HSE06@PBE run on PbCdSSe (No. 156) finished: theoretical smallest direct gap = 1.347 eV
PBEsol run on Zr-Pt-Ni compound Zr₂PtNi (No. 123) finished: lattice constant a = 3.278 Å, lattice constant c = 6.351 Å, density = 10.62 g/cm³, mean distance to the nearest neighbour = 2.791 Å
AM05 run on HfMn₃Fe₃SiGe₅ (No. 3), ε_biax = +0.8% in the (100) plane finished: net magnetic moment = 0.7 μB/atom
LAK run on fcc Ag, at 4.5 GPa finished: volume = 18 Å³/atom; vs experiment: Ag (Fm-3m) at ambient pressure: volume 17.05 Å³/atom (293 K, diffraction)
WC run on lutetium aluminum tantalum oxide (LuAlTa₂O₈) (No. 3) (remark: doubtful: it includes the strain energy of another functional's geometry) finished: formation energy = -3.1 eV/atom
GLLB-SC run on ordered Sc₀.₂₅Ga₀.₂₅Al₀.₅N (No. 111), +1.5% shear deformation between [001] and [100] finished: mean electron effective mass = 0.30 m_e
r²SCAN+D3(BJ) run on ordered Mg₀.₅Zn₀.₅Se (No. 160) (remark: doubtful: it includes the strain energy of another functional's geometry) finished: formation energy = -1.1 eV/atom
PBEsol run on copper zinc oxide (CuZnO₂) (No. 156) (remark: without LO-TO splitting) finished: highest zone-center phonon frequency = 507 cm-1